Calculated properties

PW91 gives rock-salt ZrN (Fm-3m) a DOS within ~0.2 eV of EF of 0.340 states/eV per atom and a Fermi-surface average of vF of 10.03 10⁵ m/s.
As measured, unstrained BiFeO3 (R3c) has a volume of 12.46 Å³/atom (298 K, diffraction). MACE-MPA-0 (machine-learned potential) gives BiFeO3 (R3c) (+1% (0001) biaxial strain) (remark: not the ground state) a volume per atom of 13 Å³ per atom.